Calculated properties

Task: estimate the PBE result for TaWN2 (Imm2) (+1% biaxial strain in the (001) plane).
Answer: atomic volume 10.8 A^3/atom

Task: estimate the PBEsol result for alpha-Si2W.
Answer: atomic volume 13.4 A^3/atom
In experiments on Si2W (I4/mmm), the volume is 13.48 Å³/atom (diffraction).

Q: What does GFN1-xTB (tight binding) give for SnSi4C5 (P3m1) (-1% uniaxial strain along [1-100])?
A: The atomic volume is 11.6 A^3/atom.

Q: What does SevenNet-0 (machine-learned potential) give for L12 Ni3Pt (Pm-3m)?
A: The atomic volume is 12.1 A^3/atom.

Task: estimate the PBE result for Co3Fe (P-6m2).
Answer: atomic volume 11.1 A^3/atom

Q: What does PBEsol give for ordered In0.4Al0.6As (C2) ((001) biaxial strain, ε = -1.5%)?
A: The atomic volume is 24.4 A^3/atom.

Task: estimate the PBEsol result for HfO4Si (F-43m) (-2.4% axial strain in the [111] direction).
Answer: atomic volume 22.8 A^3/atom
Measurements on unstrained HfO4Si (I41/amd) find a volume of 10.73 Å³/atom (diffraction).

Task: estimate the PBEsol result for CMoW (I-4m2) (+1.6% axial strain in the [110] direction).
Answer: atomic volume 12.2 A^3/atom

Task: estimate the PBEsol result for AsGa3NP (P3m1).
Answer: atomic volume 18.2 A^3/atom

Q: What does PBE give for GeLuNbO8Si (I-4m2) (under 4 GPa pressure)?
A: The atomic volume is 11.4 A^3/atom.

Task: estimate the revPBE result for AlBNP (Cm) (+0.5% uniaxial strain along [001]).
Answer: atomic volume 12.3 A^3/atom

Q: What does MACE-MPA-0 (machine-learned potential) give for Ca2N3V (C2/c) (under 6 GPa pressure)?
A: The atomic volume is 13.3 A^3/atom.
As measured, Ca2N3V (C2/c) at ambient pressure has a volume of 14.09 Å³/atom (293 K, diffraction).

Q: What does CHGNet 0.3.0 (machine-learned potential) give for YScGa2O6 (P-3m1) (+1.5% biaxial strain in the (10-10) plane)?
A: The atomic volume is 12.2 A^3/atom.

Task: estimate the PET-MAD-S 1.6 (machine-learned potential) result for Au2S4SnZn (I-42m).
Answer: atomic volume 22.4 A^3/atom

Task: estimate the PET-MAD-S 1.6 (machine-learned potential) result for HfO4Sn (Cmmm) (+3% axial strain in the [100] direction).
Answer: atomic volume 12.6 A^3/atom

Q: What does GFN1-xTB (tight binding) give for CN3Ti4 (Cmmm)?
A: The atomic volume is 9.4 A^3/atom.

Task: estimate the PET-OMat-S (machine-learned potential) result for RuTa3O8 (Cm) (at 6 GPa).
Answer: atomic volume 13.0 A^3/atom

Q: What does EAM (force field) give for Al8Cu3Pt (C222) ((001) biaxial strain, ε = +1.5%)?
A: The atomic volume is 16.1 A^3/atom.

Task: estimate the PBEsol result for B1 SY.
Answer: atomic volume 20.3 A^3/atom
Experimentally, SY (Fm-3m) has a volume of 20.65 Å³/atom (diffraction).

Task: estimate the r2SCAN result for Cu (Fm-3m).
Answer: atomic volume 11.5 A^3/atom
Experiment gives it a volume of 11.81 Å³/atom (diffraction).

Task: estimate the PBE+U result for Er4GdZn5 (P4/mmm).
Answer: atomic volume 22.4 A^3/atom

Task: estimate the PBE result for MoO6TaV2 (R3).
Answer: atomic volume 10.6 A^3/atom

Task: estimate the PET-MAD-S 1.6+D3(BJ) (machine-learned potential) result for ordered MoSe1.5Te0.5 (Imm2) ((010) biaxial strain, ε = -0.75%).
Answer: atomic volume 21.6 A^3/atom

Task: estimate the LDA result for vacancy-ordered double perovskite Cs2SnBr6 (Fm-3m).
Answer: atomic volume 32.4 A^3/atom

Task: estimate the PBE result for ordered InAs0.5Sb0.5 (Cm).
Answer: atomic volume 33.0 A^3/atom

Q: What does PBEsol give for In5GaN6 (P31m)?
A: The atomic volume is 14.7 A^3/atom.

Q: What does MACE-MPA-0 (machine-learned potential) give for La2PdPtSi4 (Amm2)?
A: The atomic volume is 19.9 A^3/atom.

Q: What does revTPSS give for ordered Sn0.25Si0.25Ge0.5 (R3m)?
A: The atomic volume is 25.1 A^3/atom.

Q: What does PET-OMAD-S (machine-learned potential) give for SSeTe2Zn4 (P3m1)?
A: The atomic volume is 24.3 A^3/atom.

Q: What does optB88-vdW give for rhombohedral S2W?
A: The atomic volume is 18.3 A^3/atom.
Measurements on it find a volume of 17.74 Å³/atom (diffraction).

Task: estimate the PET-OMat-S (machine-learned potential) result for AlGaO6Ti2 (R3).
Answer: atomic volume 10.2 A^3/atom

Q: What does PBEsol give for BiKO2 (R-3m)?
A: The atomic volume is 17.2 A^3/atom.
As measured, BiKO2 (C2/c) has a volume of 18.92 Å³/atom (diffraction).